## ZrGeTe (space group P4/nmm)
LDA results
bulk modulus: 99 GPa

## wurtzite BN, -1.6% uniaxial strain along [11-20]
PET-OMAD-S (machine-learned potential) results
energy relative to the unstrained cell: 4.025 meV/atom
uniaxial stress, positive in tension: -13.87 GPa

## CaMnF$_{4}$ (space group I4/mcm, #140)
PBE+U results
lattice constant a: 5.425 Å
lattice constant c: 10.80 Å

## low cristobalite (SiO$_{2}$), at 3 GPa
non-SCC DFTB (tight binding) results
volume: 11.3 Å³ per atom
experimental value: SiO2 (P41212) at ambient pressure: volume 14.35 Å³/atom (diffraction)